Simulation summary

VW2GeSi5 [#107] | PET-OMat-S (machine-learned potential) (remark: without LO-TO splitting) | top zone-centre optical mode 405 cm⁻¹
CrN [P-6m2], on the lattice of WN | LDA | electronic density of states near the Fermi level (within about 0.2 eV) 0.888 states/eV per atom | average electron speed at the Fermi level 2.791 10⁵ m/s | spin polarization around the Fermi energy -5.05 % | max. atomic spin moment m_s 0.149 Bohr magnetons; vs experimental value: unstrained CrN (orthorhombic, Pnma): ordered moment = 2.4 μB (for Cr)
Sn3C [P3m1] | RPBE | formation energy from the elements 0.6 eV atom⁻¹
W2S3Se [#156], uniaxially strained by +3% along [11-20], zero transverse strain | PET-OMAD-S+D3(BJ) (machine-learned potential) | strain energy per atom 11.18 meV atom⁻¹ | tension-positive uniaxial stress 6.903 GPa
In3GaP4 [#160] | PBEsol | mean atomic volume 24 Å³ per atom
Cs4InVP4 [#23], sheared by +2.25% between the [010] and [100] axes | PBE | average nearest-neighbor distance 2.792 Å | smallest first-neighbour distance of phosphorus 2.320 Å | distance from phosphorus to the furthest atom in its first coordination sphere 2.598 Å
Ga3AlAs4 [P3m1] | r²SCAN | orientationally averaged effective hole mass (harmonic average) 0.175 m_e
LuAlO3 [#161] | PBE | E − E(R-3c) -12.21 meV atom⁻¹
AgCu2Sn [Amm2], -1% biaxial strain in the (100) plane | SevenNet-0 (machine-learned potential) | strain energy per atom 0.722 meV atom⁻¹ | mean in-plane stress σ_∥ (positive = tensile) -0.773 GPa
moschelite (HgI) [I4/mmm], at 3 GPa | vdW-DF-cx | electron effective mass m* 0.15 m_e
alpha-AlF3 [#167], +3% isotropic strain within the (0001) plane | PBEsol | mean atomic volume 12 Å³ per atom; vs experimental value: unstrained AlF3 (R-3c): volume = 10.92 Å³/atom (diffraction)
In3PAsSb [#156] | PBE | bulk modulus B_0 46 GPa
BiIn3O6 [R3], +1.2% biaxial strain in the (11-20) plane | MACE-MPA-0 (machine-learned potential) | strain energy per atom 2.189 meV atom⁻¹ | mean in-plane stress σ_∥ (positive = tensile) 2.058 GPa
RuTiCN [#156] | PBE+SOC | electronic density of states near the Fermi level (within about 0.2 eV) 0.567 states/eV per atom
Ga6Al2P7As [#156] | GFN1-xTB (tight binding) | mean atomic volume 22 Å³ per atom
zinc-blende HfC [F-43m], +3% uniaxial strain along [001] | GLLB-SC (remark: doubtful) | electron effective mass m* 0.89 m_e